## zinc-blende lithium bromide
r2SCAN meta-GGA results
average volume per atom: 25.3 Å³/atom
expt.: LiBr (Fm-3m): volume = 20.81 Å³/atom (diffraction)